Simulation summary

According to r2SCAN+D3(BJ), HfMoGa in P4/nmm has a calculated bandgap energy of 0.00 eV. At the LDA level, YInS3 in R3c shows an electron effective mass m* of 0.39 m_0. At the r²SCAN level, Al1 Ca2 Na1 S4 in I-42m (remark: without LO-TO splitting) shows an ω_max(Γ) of 429 cm-1. According to r²SCAN, I5 Li1 Sn2 in C2 (+1% axial strain in the [100] direction) has a unit-cell parameter a of 14.29 Å, a unit cell dimension b of 6.341 Å, a c-axis length of 10.04 Å, a crystallographic density D_x of 4.519 g/cm^3, an average nearest-neighbour interatomic distance of 2.993 Å and a minimum first-shell coordination distance d_min of I of 2.895 Å. At the r2SCAN0 level, Al2 Ga1 N3 in P3m1 (at a pressure of 4.5 GPa) shows a calculated bandgap energy of 5.38 eV. In the lab, Al2 Ga1 N3 (alloy, P63mc) shows a band gap of 4.87 eV (film, optical transmittance and reflectance). At the GGA-PBEsol level, Y2TeSe3 in P-4m2 shows a near-Fermi-level density of states (DOS, window half-width ≈ 0.4 eV) of 0.182 states/eV per atom, an ω_max(Γ) of the simulation cell of 206.6 cm-1 and an energy relative to the composition-weighted average of YTe2 and YSe2 in their P4/nmm forms of 15.96 meV per atom. According to r²SCAN, CdHg3F8 in Pm has an ω_max(Γ) of the simulation cell of 390.8 cm-1 and an energy relative to the composition-weighted average of HgF2 and CdF2 in their Pnma forms of 1.408 meV per atom. At the GGA-PBEsol level, Ga1 In1 Li2 S4 in I-4 shows a C13 of 38.14 GPa, a C33 of 60.95 GPa, a C44 of 28.73 GPa, a Hill-averaged Poisson ratio of 0.310, a longitudinal acoustic velocity (polycrystalline average) of 4.588 km/s and a transverse sound velocity v_t of the polycrystalline aggregate of 2.406 km/s. At the vdW-DF3-opt2 level, Ir1 Ta1 in Pnma (remark: doubtful: it includes the strain energy of another functional's geometry) shows an E_form of -0.55 eV/atom. According to GGA-PBEsol, C5 Si4 Sn1 in I-4m2 has a B_0 of 202 GPa. According to GGA-PBEsol, B1 Cl2 O3 Rb1 Zn2 in R32 (at a pressure of 3 GPa) has a volume per atom of 19.2 Å3/atom. According to rMS-RPBEl, Cd1 Ge1 In2 O6 in R3 has an E_form of -1.31 eV/atom.